Crystal & Space group & Case & Method & Remark & Result & measured \\
\hline
ZrAgTeSe & R3m & - & DFT (PBEsol) & - & electronic density of states near the Fermi level (within about 0.2 eV) 0.584 states/eV per atom; average vF 3.961 10⁵ m/s & - \\
Ga5P4As & Cm & - & r2SCAN meta-GGA & doubtful & CBM effective mass 0.30 mₑ & - \\
ScLuCsCAs & P4_2mc, #105 & - & DFT (PBEsol) & - & volume 30.3 Å3/atom & - \\
hafnium pentatelluride & Cmcm, #63 & (010) plane strained biaxially by -1% & SevenNet-0+D3(BJ) (machine-learned potential) & - & volume 31.1 Å3/atom & unstrained HfTe5 (Cmcm): volume 32.95 Å³/atom (diffraction) \\